Computed values

LaCu3Ti4O12 [Im-3] / r2SCAN+U / net moment 0.10 μB per atom
Ba2CoTaO6 [I4/mmm] / r2SCAN+U / net moment 0.00 μB per atom
LiBiNiF6 [P42nm] / r2SCAN+U / net moment 0.00 μB per atom
ZnV3O7 [Pnma] / r2SCAN+U / net moment 0.27 μB per atom
Fe3RhPt6 [P21/m] / r2SCAN meta-GGA / net moment 1.35 μB per atom
Sr2AcRuO6 [P21/c] / r2SCAN meta-GGA / net moment 0.00 μB per atom
CaEu2ReO6 [P21/c] / r2SCAN meta-GGA / net moment 1.50 μB per atom
FeRu4Ir3 [Pmn21] / r2SCAN meta-GGA / net moment 0.00 μB per atom
Y7Pd2Pt2 [Imm2] / r2SCAN meta-GGA / net moment 0.00 μB per atom
Co2RuTa4Se12 [C2/m] / r2SCAN+rVV10 / net moment 0.07 μB per atom
KCr3Se3 [P63/m] / r2SCAN meta-GGA / net moment 0.00 μB per atom
Co2Ni5Pt4 [C2/m] / r2SCAN meta-GGA / net moment 0.86 μB per atom
Pu2TiF8 [C2/m] / r2SCAN+U / net moment 0.00 μB per atom
YZrNi10 [Pmmm] / r2SCAN meta-GGA / net moment 0.28 μB per atom
Np2O2Te [I4/mmm] / r2SCAN meta-GGA / net moment 0.00 μB per atom
Tl2MnGaO6 [P1] / r2SCAN meta-GGA / net moment 0.00 μB per atom
MnRuGe [P-62m] / r2SCAN meta-GGA / net moment 1.39 μB per atom
LiCa2PuO6 [P21/c] / r2SCAN+U / net moment 0.10 μB per atom
NiPt [Pmmm] / r2SCAN meta-GGA / net moment 0.00 μB per atom [experimental value: Ni0.5Pt0.5 (alloy, Fm-3m): saturation moment per atom = 0.22 μB (average moment per atom)]
PdPt4Ag [P4/mmm] / r2SCAN meta-GGA / net moment 0.12 μB per atom
Ni4Sb [Imma] / r2SCAN meta-GGA / net moment 0.32 μB per atom
MnNi2Ga2 [P-3m1] / r2SCAN meta-GGA / net moment 0.80 μB per atom
EuNi5As3 [Cmcm] / r2SCAN meta-GGA / net moment 0.00 μB per atom [experimental value: saturation moment per atom = 0.81 μB (orthorhombic LaCo5P3-type, in a saturating field, isothermal magnetisation)]
Mn3Fe [Cmmm] / r2SCAN meta-GGA / net moment 0.00 μB per atom
Ca3MnO4 [C2/m] / r2SCAN+U / net moment 0.00 μB per atom
Ca2MnCl6 [Pnnm] / r2SCAN+U+rVV10 / net moment 0.56 μB per atom
ZrTiI6 [C2/m] / r2SCAN+U+rVV10 / net moment 0.00 μB per atom
MnNi5Rh2 [Pbam] / r2SCAN meta-GGA / net moment 1.12 μB per atom
C18H24CuN6O6 [P-1] / r2SCAN+rVV10 / net moment 0.02 μB per atom
CoHPO4·H2O [R-3] / r2SCAN+U / net moment 0.10 μB per atom
Ca2PaPuN4 [P2/m] / r2SCAN meta-GGA / net moment 0.62 μB per atom
Sc12HfAl3 [P4/mmm] / r2SCAN meta-GGA / net moment 0.18 μB per atom